Within PBEsol, GdGa2AlO6 (gadolinium gallium aluminum oxide) in R3 (+1.5% uniaxial strain along [0001]) is found to have a cell volume per atom of 10 Å3/atom.
Within GLLB-SC, YAgO2 (yttrium silver oxide) in P6_3/mmc (+3.6% biaxial strain in the (0001) plane, other dimensions held) is found to have a calculated bandgap energy of 4.2 eV.
Within revPBE, Zr4Hf4C3N5 in Cm is found to have a calculated bandgap energy of 0.0 eV.
InScO3 (indium scandium oxide) in C2/m (at 5 GPa) was studied in PBEsol, where its cell parameter a equals 11.80 angstrom, its b equals 3.183 angstrom, its unit cell dimension c equals 6.750 angstrom, its density equals 5.648 g/cm^3, its mean distance to the closest neighbouring atom equals 2.033 angstrom and its smallest first-neighbour distance of oxygen equals 1.968 angstrom.
Within PBEsol, Nb4Mo2C3N3 in P3m1 is found to have a density of states N(E) averaged over approximately EF ± 0.4 eV of 0.335 states/eV per atom.
palladium bromide in C2/c (+3.6% shear strain between [001] and [010]) was studied in GW (G0W0@LDA), where its calculated direct band gap equals 1.972 eV.
alpha-quartz silicon dioxide in P3_221 (-1% uniaxial strain along [0001]) was studied in PBEsol, where its total (electronic + ionic) dielectric constant equals 5. In experiments on unstrained SiO2 (quartz, P3121), the static permittivity is 4.52.
Hf3Ta2WN6 (hafnium tantalum tungsten nitride) in P-6 (+3.6% uniaxial strain along [1-100]) was studied in PBE, where its density of states N(E) averaged over approximately EF ± 0.4 eV equals 0.242 states/eV per atom, its strain energy per atom equals 17.28 meV atom⁻¹ and its axial stress under uniaxial loading (tensile positive) equals 12.88 GPa.
Within LDA, ZrMnCu2 in P4mm is found to have a net magnetic moment μ of 0.8 Bohr magnetons per atom.
Within PW91, rhombohedral aluminium carbide (+0.8% biaxial strain in the (0001) plane) is found to have a cell volume per atom of 12 Å3/atom. Experiment gives unstrained Al4C3 (R-3m) a volume of 11.42 Å³/atom (diffraction).
Within r²SCAN+rVV10, Al4B4N7As in Pm is found to have a cell volume per atom of 12 Å3/atom.
TiNbMoN3 in P3m1 was studied in rVV10, where its density of states N(E) averaged over approximately EF ± 0.2 eV equals 0.446 states/eV per atom.